Simulation summary

We ran EAM (force field) on Ni₂CuAl₃ [#6] (under biaxial strain of +0.75% in the (100) plane) (remark: doubtful: it relaxed to a cell whose proportions differ from the given one's by over 8%) and found that its V/N is 14.2 Å³ per atom.

We ran HSE06 hybrid DFT on ordered Cd₀.₈Hg₀.₂Se [#119] and found that its calculated electronic band gap is 1.10 eV.

When Bi₂RuFeO₆ [#146] is calculated with PET-OMat-S (machine-learned potential), the elastic stiffness constant C44 is 36.65 GPa.

We ran LAK on ordered Ge₀.₅Sn₀.₅PbC [#156] (remark: doubtful: it includes the strain energy of another functional's geometry) and found that its E_f is 1.13 eV atom⁻¹.

When Ba₂HfSi₂O₈ [#100] is calculated with WC (remark: doubtful: it includes the strain energy of another functional's geometry), the E_f is -3.20 eV atom⁻¹.

When HfMoN₂ [#156] is calculated with SCAN, the average DOS within approximately ±0.4 eV of the Fermi level is 0.348 states/eV per atom.

When Sn₂FeWO₆ [#12] is calculated with PBE+U, the E_f is -1.77 eV atom⁻¹.

We ran PBE+D3(BJ) on MgSiP₂ [#166] and found that its calculated electronic band gap is 0.00 eV. When MgSiP2 (chalcopyrite, I-42d) is measured, the band gap is 2.34 eV (UV-vis-NIR transmittance).

When TaMo₇ [#12] is calculated with DFT-LDA, the V/N is 15.4 Å³ per atom.

When InAl₂As₃ [#156] (+1.6% strain applied along the [0001] axis) is calculated with PBE0, the calculated electronic band gap is 2.17 eV.

We ran PET-OMAD-S (machine-learned potential) on IrSb₃ [#204] and found that its bulk modulus B0 is 100 GPa. Measurements on it find a bulk modulus of 105 GPa (skutterudite).

We ran DFT (PBE) on B2 ScCu [#221] and found that its average DOS within approximately ±0.2 eV of the Fermi level is 0.705 states/eV per atom and its average band velocity magnitude at EF is 4.766 10⁵ m/s.

When ordered CdTe₀.₂₅S₀.₂₅Se₀.₅ [#156] (under biaxial strain of +3% in the (0001) plane) is calculated with PET-MAD-S 1.6 (machine-learned potential), the energy relative to the unstrained structure is 11.80 meV atom⁻¹ and the mean in-plane normal stress in the tension-positive convention is 2.051 GPa.

When TaInSe2 [P-6m2] is calculated with SevenNet-0 (machine-learned potential), the V/N is 24.2 Å³ per atom.

We ran DFT (PBE) on Ti2IrNiSi2 [P21/m] (+0.75% uniaxial strain along [001]) and found that its V/N is 14.0 Å³ per atom.

When Ta2VMn [P2/m] (-2% biaxial strain in the (001) plane) is calculated with DFT (PBE), the a is 2.774 Å, the unit-cell edge length b is 4.120 Å, the length of lattice vector c is 5.337 Å, the mass density is 12.92 g/cc, the average distance from each atom to its closest neighbor is 2.599 Å and the shortest bond length from Mn to its first coordination sphere is 2.587 Å.